Simulation summary

At the DFT-PBE level, AgSbTi2O6 (R3) shows a calculated direct band gap of 2.572 eV.

According to rev-vdW-DF2, ScB2N3 (Cmcm) has a calculated direct band gap of 0.303 eV.

According to HSE06@PBE, ordered Cs0.5Na0.5Cl (R-3m) ((0001) biaxial strain, ε∥ = +3%, ε⊥ = 0) has a calculated direct band gap of 5.711 eV.

At the HSE03 level, Ga1 In1 N3 Sc1 (P3m1) shows a calculated direct band gap of 1.723 eV.

According to DFT-PBE, In3 Ru1 (P42/mnm) (+3% [110] uniaxial strain, lateral dimensions fixed) has a calculated direct band gap of 0.435 eV.

At the DFT-r2SCAN level, Ba4 In1 Nb1 O8 (C2/m) shows a calculated direct band gap of 3.286 eV.

At the HSE06@PBE level, HfZrO4 (Pc) (-1.5% biaxial strain in the (001) plane) shows a calculated direct band gap of 6.206 eV.

According to GW (G0W0 from PBE), Cs2Te (P63/mmc) has a calculated direct band gap of 3.172 eV. Measurements on Cs2Te (Pnma) find a band gap of 3.3 eV.

According to GW (G0W0 from PBE), ordered AlAs0.25P0.75 (P-43m) has a calculated direct band gap of 1.942 eV.

At the GW (G0W0 from PBE) level, 2H-WSe2 (P63/mmc) (remark: doubtful) shows a calculated direct band gap of 1.628 eV. In the lab, it shows a smallest direct gap of 1.62 eV (spectroscopic ellipsometry).

According to DFT-PBEsol, a 2D sheet of ordered Ge0.5Sn0.5Se2 has a calculated direct band gap of 0.374 eV.

At the WC level, zinc-blende ZnS (F-43m) (-1% uniaxial strain along [110]) shows a calculated direct band gap of 2.244 eV. As measured, unstrained ZnS (zinc blende, F-43m) has a band gap of 3.68 eV (direct, bulk).

According to PBE0@PBE, ordered CsSn0.5Ge0.5Br3 (P4/m) (in the unit cell of Cs2SnGeI6) has a calculated direct band gap of 2.339 eV. Measurements on unstrained CsSn0.5Ge0.5Br3 (alloy, Pm-3m) find a band gap of 1.9 eV (diffuse reflectance).

At the optB86b-vdW level, Mo1 Se1 Te1 (R3m) ((0001) biaxial strain, ε = +1.2%) shows a calculated direct band gap of 1.206 eV.

According to HSE06@PBE, ordered LiBiSe1.5S0.5 (Imm2) has a calculated direct band gap of 0.916 eV.

At the DFT-PBEsol level, ordered Hf0.75Zr0.25O2 (I-42m) shows a calculated direct band gap of 4.380 eV.

At the optB88-vdW level, cadmium dichloride (R-3m) (applied [1-100]–[0001] shear of +1.5%) shows a calculated direct band gap of 3.360 eV. Experiment gives unstrained CdCl2 (R-3m) a band gap of 6.4 eV (single crystal, near-normal-incidence reflectance).

According to HSEsol, GeO2 (C2221) has a calculated direct band gap of 5.132 eV. In the lab, GeO2 (rutile, P42/mnm) shows a band gap of 4.68 eV.

According to DFT-PBEsol, Cu2InGaO4 (C2/m) (at 2.5 GPa) has a calculated direct band gap of 0.764 eV.

According to DFT-PBE, Cl8 Hf1 Sn1 (P2) (uniaxially strained by -4.5% along [100]) has a calculated direct band gap of 2.382 eV.

At the SCAN level, K3NaCr2O8 (P-3m1) (at 3 GPa) shows a calculated direct band gap of 3.173 eV.

At the optB88-vdW level, GeS (F-43m) (remark: doubtful: the gap is so narrow that the bands may be crossed or inverted) shows a calculated direct band gap of 0.880 eV. Experiment gives GeS (Pnma) a smallest direct gap of 1.59 eV (single crystal, 295 K, photoreflectance).

At the HSE06@PBE level, I1 Li1 O6 Pb2 (Fm-3m) ((111) biaxial strain, ε = -3%) shows a calculated direct band gap of 4.085 eV.

According to DFT-PBE, wurtzite aluminium nitride (P63mc) ((11-20) biaxial strain, ε = +0.8%) has a calculated direct band gap of 4.120 eV. Experimentally, unstrained AlN (2H, P63mc) has a band gap of 6.2 eV (direct).